Calculations on TiNb3Fe8 (space group R3m) with r2SCAN with spin–orbit coupling yield a magnetic anisotropy constant of -0.057 MJ/m³ and a magnetic anisotropy energy of -0.0072 meV per magnetic atom.

Calculations on the 193Ir Mössbauer spectrum of TmIr2 (space group Fd-3m) with r²SCAN yield a quadrupole splitting (Ir) of -3.44 mm/s, a field gradient Vzz (Ir) of -22.3 ×10²¹ V/m² and a field gradient's asymmetry (Ir) of 0.00.

With r2SCAN with spin–orbit coupling, we obtain for L21 Fe2VGa a magnetic anisotropy constant of -0.37 MJ/m³ and a magnetic anisotropy energy of -0.055 meV per magnetic atom.

Calculations on YCuOS (space group P4/nmm, #129) with r2SCAN with spin–orbit coupling yield a undoped Seebeck coefficient with scattering by density of states (900 K) of -1063 μV/K.

With r²SCAN, we obtain for the Mössbauer hyperfine parameters of 197Au in LaYAu2 (space group P4/mmm, #123) a quadrupole splitting (Au) of 1.61 mm/s, a field gradient Vzz (Au) of 13.3 ×10²¹ V/m² and a field gradient's asymmetry (Au) of 0.96.

With HSE06 with spin–orbit coupling, we obtain for Ba3Ta2S8 (space group P2/m, #10) a undoped conductivity over relaxation time (best conducting, 600 K) of 1e-05 ×10¹⁸ per Ω m s, a undoped conductivity over relaxation time (second, 600 K) of 6e-06 ×10¹⁸ per Ω m s and a undoped conductivity over relaxation time (third, 600 K) of 4.8e-06 ×10¹⁸ per Ω m s.

Calculations on In0.4375Al0.5625As/In0.5Ga0.5As0.3125P0.6875 on GaAs(110) with HSE06 with spin–orbit coupling yield an electron barrier from the first layer into the second of -0.011 eV.

Calculations on ScNbCoRu (space group P4mm) with r2SCAN with spin–orbit coupling yield an orbital moments (spins along a, Ru) of 0.000 μB.

Calculations on Hf on Y's site in Y6SeO12 (space group R-3) (in equilibrium with the phases into which the crystal would decompose) with r2SCAN with HSE06 band edges (remark: further charges may be stable) yield a formation energy with Fermi level at valence band top (charge +1) of -1.38 eV.

With r2SCAN with spin–orbit coupling, we obtain for Hf3Zr3CrBi2 (space group P-62m) an orbital moments (spins along c, Cr) of -0.036 μB and an orbital moments (spins along a, Zr) of -0.006 μB.

With r2SCAN with HSE06 band edges, we obtain for Mn on the Nb site in Sr4Nb2O9 (space group P63/m, #176) (in the growth limit that most favours this defect) a formation energy with Fermi level at valence band top (charge 0) of 1.59 eV, a formation energy with Fermi level at valence band top (charge -1) of 3.42 eV and a formation energy with Fermi level at valence band top (charge -2) of 7.90 eV.

Calculations on sulvanite copper niobium selenide (space group P-43m, #215) (geometry optimized with r2SCAN) with G₀W₀@r2SCAN, plus r2SCAN's shift by spin-orbit coupling yield a calculated least direct gap of 2.74 eV. Measurements on Cu3NbSe4 (P-43m) find a smallest direct gap of 2.45 eV (powder, optical absorption).

Calculations on the NbP(001) [I41md]/Te(10-10) [P3121] interface with r2SCAN+rVV10 with HSE06 band edges (remark: this method failed a lab check: a barrier's change between two metals on one substrate) yield a hole barrier of 0.11 eV.

Calculations on Ca2Pt6AlB (space group R-3m, #166) with r²SCAN yield a field gradient Vzz (Pt) of -25.3 ×10²¹ V/m² and a field gradient's asymmetry (Pt) of 0.10.

Calculations on C16H6N4O4 (space group P21) with r2SCAN+rVV10 shifted to the HSE06 gap yield a direct absorption at 589 nm of 4.7 per μm.

Calculations on holes in GaS (space group P-6m2) with HSE06 with spin–orbit coupling yield a Seebeck coefficient at 300 K (doping 1e+21 per cm³) of 29 μV/K.

Calculations on Ca4DyO(BO3)3 (space group Cm, #8) (300 K) with r²SCAN yield a lattice thermal conductivity within one 100 nm grain (c) of 2.0 W/(m K).

With r²SCAN, we obtain for NbO2 (space group P21/c) a formation energy of -2.75 eV per atom. Measurements on NbO2 (deformed rutile, I41/a) find a formation enthalpy of -190.4 kcal/mol (298.15 K, third-law analysis of data at 1673-1823 K, H2 reduction equilibrium).

Calculations on Al on the Ge site in lithium metagermanate (Li2GeO3) (space group Cmc21, #36) with r2SCAN with HSE06 band edges yield a transition level above valence band (+1/0) of 0.63 eV.

Calculations on YAu2In (space group P63/mmc) with r²SCAN yield a field gradient Vzz (Au) of -5.70 ×10²¹ V/m², a field gradient's asymmetry (Au) of 0.00, a quadrupole coupling size (Au) of 75.4 MHz and a highest NQR line (Au) of 37.7 MHz.

With r²SCAN, we obtain for HfAgAu (space group P4/mmm, #123) a field gradient Vzz (Ag) of -1.19 ×10²¹ V/m², a field gradient Vzz (Au) of -2.83 ×10²¹ V/m², a field gradient's asymmetry (Au) of 0.00, a quadrupole coupling size (Au) of 37.5 MHz and a highest NQR line (Au) of 18.7 MHz.

Calculations on RbMnAs (space group P4/nmm, #129) with r²SCAN yield a Neel temperature of 333 K and a fastest magnon speed of 31 km/s.

Calculations on p-type carriers in ordered CdTe0.8S0.2 (space group R3m, #160) with HSE06 with spin–orbit coupling yield a Seebeck coefficient at 300 K (doping 1e+21 per cm³) of 28 μV/K.

Calculations on a BiInO3(100) [Pna21]/KO(110) [Cmce] heterostructure with r2SCAN+rVV10 with HSE06 band edges yield a conduction offset (film less substrate) of -1.37 eV.

With r2SCAN with spin–orbit coupling, we obtain for ZrTi2Fe9 (space group R-3m, #166) an orbital moments (spins along c, Zr) of -0.020 μB, an orbital moments (spins along c, Ti) of -0.020 μB and an orbital moments (spins along a, Zr) of -0.013 μB.

Calculations on the Mössbauer hyperfine parameters of 193Ir in Ir4Pt (space group I4/m, #87) with r²SCAN yield a quadrupole splitting (Ir) of -0.20 mm/s, a field gradient Vzz (Ir) of -1.26 ×10²¹ V/m² and a field gradient's asymmetry (Ir) of 0.25.

With r²SCAN, we obtain for the Mössbauer hyperfine parameters of 193Ir in MoNi2Ir (space group Pnma, #62) a quadrupole splitting (Ir) of -0.90 mm/s, a field gradient Vzz (Ir) of -5.41 ×10²¹ V/m² and a field gradient's asymmetry (Ir) of 0.69.

Calculations on holes in Zn4B6O12Se (space group I-43m) with HSE06 with spin–orbit coupling yield a highest power factor over relaxation time (300 K) of 16 ×10¹⁰ W/(m K² s), a highest power factor over relaxation time (600 K) of 21 ×10¹⁰ W/(m K² s) and a highest power factor over relaxation time (900 K) of 20 ×10¹⁰ W/(m K² s).

Calculations on Fe on the Y site in YBiO3 (space group R3c, #161) with r2SCAN with HSE06 band edges (remark: further charges may be stable) yield a classical barrier to nonradiative capture (hole capture at charge -1) of 0.42 eV.

With r2SCAN+rVV10, we obtain for the Mössbauer hyperfine parameters of 197Au in C14H8AuFeN7 (space group C2/m, #12) a quadrupole splitting (Au) of -9.88 mm/s, a field gradient Vzz (Au) of -93.1 ×10²¹ V/m² and a field gradient's asymmetry (Au) of 0.06.

With r²SCAN, we obtain for KLiCuF6 (space group C2/m, #12) a best other order less best altermagnet of -1.4 meV per magnetic atom.

Calculations on Cs2CuAuF8 (space group Immm) with r2SCAN+U yield a field gradient Vzz (Au) of -13.3 ×10²¹ V/m², a field gradient's asymmetry (Au) of 0.31, a quadrupole coupling size (Au) of 175 MHz and a highest NQR line (Au) of 89.0 MHz.